Simulation summary

1. cubic Ag<sub>3</sub>TaTe<sub>4</sub> (P-43m, #215): DFT-PBEsol atomic volume 31 Å3/atom
2. Ta2VCo2Cu (C2/m): DFT-PBEsol bulk modulus 241 GPa
3. Li2B (R-3m): DFT-PBEsol density of states within about 0.2 eV of the Fermi energy 0.261 states/eV per atom, free-carrier plasma energy averaged over all directions 4.925 eV, Drude plasma frequency for light polarized in the basal plane 5.658 eV, Drude ħω_p (c-axis component) 2.957 eV, ⟨ρλ⟩ (orientational average) 14.53 10⁻¹⁶ Ω m², bulk resistivity × MFP, basal plane 11.23 10⁻¹⁶ Ω m²
4. BaScSb (P4/nmm): DFT-HSE06 (remark: doubtful: it includes the strain energy of another functional's geometry) ΔE<sub>f</sub> -0.9 eV/atom
5. NaCd2InSe4 (I-42m): DFT (LDA) hole effective mass (harmonic mean over directions) 0.262 m_0
6. tetragonal Sr<sub>2</sub>EuCaMg<sub>2</sub> (I4/mmm, #139): DFT-PBEsol (remark: not the ground state) transverse acoustic velocity v<sub>T</sub> in polycrystalline form 1.928 km s⁻¹, Debye temperature derived from elastic moduli 190.8 K
7. MoTaAlC (P-6m2): HSEsol calculated band gap E<sub>g</sub> 0.0 eV
8. wurtzite CdS (P63mc), +1.5% shear strain between [0001] and [1-100]: DFT-PBEsol (remark: without LO-TO splitting) highest phonon wavenumber at q = 0 (without LO–TO splitting) 296 cm⁻¹ [experiment: CdS (F-43m): highest zone-centre phonon 246 cm⁻¹ (film, 4.1 nm, 100 K, in situ resonant Raman)]
9. tetragonal ordered HfZn<sub>0.5</sub>Cd<sub>0.5</sub> (P4/mmm, #123): DFT-PBEsol ρ(300 K) 24 μΩ·cm
10. trigonal B<sub>8</sub>As<sub>7</sub>P (P3m1, #156): DFT-HSE06 (remark: doubtful: it includes the strain energy of another functional's geometry) ΔE<sub>mix</sub> vs. P63mc BP and P63mc BAs 5.562 meV per atom
11. tetragonal Ag<sub>2</sub>Bi<sub>2</sub>O<sub>2</sub>SSe (P4mm, #99): SevenNet-0+D3(BJ) (machine-learned potential) (remark: without LO-TO splitting) highest phonon wavenumber at q = 0 (without LO–TO splitting) 434 cm⁻¹
12. trigonal GaAl<sub>2</sub>P<sub>3</sub> (P3m1, #156): DFT-PBEsol (remark: without LO-TO splitting) highest phonon wavenumber at q = 0 (without LO–TO splitting) 441 cm⁻¹